Simulation summary

L10 CoPt (P4/mmm) | AM05 | DOS near EF (about ±0.2 eV) 1.109 states/eV per atom | average Fermi velocity 3.824 10⁵ m/s | DOS spin polarization near EF -64.11 % | highest spin magnetic moment among all atomic sites 1.927 Bohr magnetons [observed: ordered moment 1.7 μB (for Co, on a powder)]
GaAlNP (Cm), biaxially strained by -1% in the (010) plane | PBEsol (remark: doubtful) | directionally averaged hole effective mass (harmonic mean) 0.247 mₑ
GaBP2 (P-4m2) | GW (G₀W₀@PBE) | theoretical Eg 1.04 eV
RuNi4Si10 (R-3m) | revPBE | DOS near EF (about ±0.4 eV) 0.299 states/eV per atom